{"formula": "hexagonal Ta3AlC2", "sg": "P63/mmc", "case": "-1% equibiaxial strain in (0001)", "xc": "RPBE", "density of states within about 0.4 eV of the Fermi level [states/eV per atom]": 0.177}
{"formula": "orthorhombic potassium metaantimonate (KSbO3)", "sg": "Pnma", "case": "+2.4% equibiaxial strain in (100)", "observed": "unstrained KSbO3 (R-3): volume 15.11 Å³/atom (diffraction)", "xc": "PET-OMAD-S (machine-learned potential)", "remark": "doubtful", "volume [Å³/atom]": 13.1}
{"formula": "tetragonal Zr4HfC2N3", "sg": "I4/mmm", "xc": "DFT-r2SCAN", "volume [Å³/atom]": 12.3}
{"formula": "orthorhombic ZrTiSi2", "sg": "Cmmm", "xc": "PW91", "density of states within about 0.2 eV of the Fermi level [states/eV per atom]": 0.561}